DFT results

compound, space group, system, method, remark, result, lab value
In4GaN5, I-4, -, HSE12, -, calculated min. direct gap 1.256 eV, "Ga0.2In0.8N (alloy, P63mc): band gap 0.98 eV (film, 10 K, photoluminescence)"
KTlO, C2/m, -1.2% axial strain in the [010] direction, GGA-PBEsol, -, calculated min. direct gap 1.723 eV, -
In6AlSb7, R3m, -, r2SCAN50, -, calculated min. direct gap 2.225 eV, -
C16H12O2S9, P-1, -, DD-PBE0, -, calculated min. direct gap 2.703 eV, -
Li5PTe, P4/mmm, -, GGA-PBEsol, -, calculated min. direct gap 1.656 eV, -
CuBiTe3, Cmc2_1, -, DFT-LDA, doubtful: the gap is so narrow that the bands may be crossed or inverted, calculated min. direct gap 0.279 eV, -
moganite (SiO2), C2/c, -1.5% uniaxial strain along [100], HSE06 hybrid DFT, -, calculated min. direct gap 8.014 eV, "unstrained SiO2 (P42/mnm): optical gap 8.75 eV (single crystal, 290 K, optical absorption threshold)"
Ba2ScBiO2Te3, Cm, -, GGA-PBEsol, -, calculated min. direct gap 1.692 eV, -
KZn2F5, Immm, -, PBEsol+D3, -, calculated min. direct gap 4.410 eV, -
Al2GeS, I-42d, at 4 GPa, TASK, -, calculated min. direct gap 2.238 eV, -
MgAg2ZrSe4, I-4, +3.6% isotropic strain within the (001) plane, M06-SX, -, calculated min. direct gap 3.370 eV; directional harmonic mean hole mass ⟨1/m_h*⟩⁻¹ 1.036 m0, -
ScGe3O6H3, R3m, at p = 1.5 GPa, GLLB-SC, -, calculated min. direct gap 3.805 eV, -
TiS3, P2_1/m, [100]–[010] shear strain: +1.8%, LC-ωPBE, -, calculated min. direct gap 5.832 eV, unstrained TiS3 (P21/m): band gap 1.07 eV (optical absorption)
Ca6MoWO12, R-3, +2% axial strain in the [11-20] direction, GGA-PBEsol, -, calculated min. direct gap 2.789 eV, -
BaSiO3, P212121, at 1.5 GPa, HSE06 hybrid DFT, -, calculated min. direct gap 6.553 eV, -
HgZn5Se2Te4, P3m1, -, TASK, -, calculated min. direct gap 1.097 eV, -
Ba3ZrTi2O9, Amm2, +1% isotropic strain within the (001) plane, evGW0@r2SCAN, -, calculated min. direct gap 3.973 eV, -
ZnCd3S4, I-42m, -, CAM-B3LYP, -, calculated min. direct gap 4.895 eV, -
NaLiGeTeO6, R3, -2% isotropic strain within the (0001) plane, GW (G₀W₀@r2SCAN), -, calculated min. direct gap 6.834 eV, -
LiAcFeH6, P3m1, -0.5% axial strain in the [0001] direction, r2SCAN meta-GGA, -, calculated min. direct gap 1.111 eV, -
epsilon-FeSi, P2_13, -, GGA-PBEsol, doubtful: the gap is so narrow that the bands may be crossed or inverted, calculated min. direct gap 0.153 eV, "smallest direct gap 0.07 eV (cubic FeSi (B20), single crystal, 7 K, spectroscopic ellipsometry)"
BiS2, C2/c, -, HSE06 hybrid DFT, -, calculated min. direct gap 1.188 eV, -
Ag2O3, Fdd2, [010]–[001] shear strain: +3.38%, HSE06 hybrid DFT, -, calculated min. direct gap 2.023 eV; strain energy 2.550 meV/atom; stress in shear 1.905 GPa, -
C8H18N2O4, C2/m, at 4 GPa, HSE06+D3(BJ), -, calculated min. direct gap 6.619 eV, -